Calculated properties

According to r2SCAN, SnPb2Li (space group Fm-3m) (remark: without LO-TO splitting) has a top optical phonon of 142 cm-1.
In experiments on BN (hexagonal (layered), P63/mmc), the smallest direct gap is 6.42 eV (film, 300 K, photocurrent excitation spectroscopy). At the B3PW91 level, zinc blende boron nitride (external pressure of 8 GPa) shows a calculated smallest direct gap of 10.95 eV.
At the PBEsol level, β-cristobalite silicon dioxide (space group I-42d) (external pressure of 2 GPa) shows a change in volume of -8.392 %.
According to PBE, Co6WNb (space group P-6m2) has a density of states within about 0.2 eV of the Fermi level of 1.033 states/eV per atom.
According to PBEsol, LISe (LiInSe2) (space group R-3m) has a lowest optical phonon at the zone centre (negative if imaginary) of 79.78 cm⁻¹.
According to r2SCAN, V2HfN3 (space group P-3m1) has a volume of 9.7 Å³/atom.
At the HSE06 level, TiSi2C3 (space group I-4m2) (biaxial ε_∥ = -1%, (001) plane) shows a calculated band gap of 1.60 eV.
When TiN (cubic (fcc), Fm-3m) at ambient pressure is measured, the density is 5.4 g/cm³. When TiN (cubic, Fm-3m) at ambient pressure is measured, a = 4.24 Å (298 K). According to PBEsol, osbornite (titanium mononitride) (external pressure of 1.5 GPa) has a lattice constant a of 4.197 Å, a density of 5.559 g/cm³, a mean distance to the nearest neighbour of 2.099 Å, a shortest distance from Ti to its first shell of neighbours of 2.099 Å, a longest distance from Ti to its first shell of neighbours of 2.099 Å and a change in volume of -0.488 %.
According to PBE, GaInN2 (space group R3m) has an energy of formation of -0.11 eV/atom.
At the r2SCAN level, InAg2 (space group R-3m) shows an energy of formation of 0.03 eV/atom.
At the PET-OMat-S (machine-learned potential) level, IrAg3 (space group P-6m2) shows a volume of 16.6 Å³/atom.
At the LDA level, SnPd2Li (space group Fm-3m) shows a bulk modulus of 139 GPa.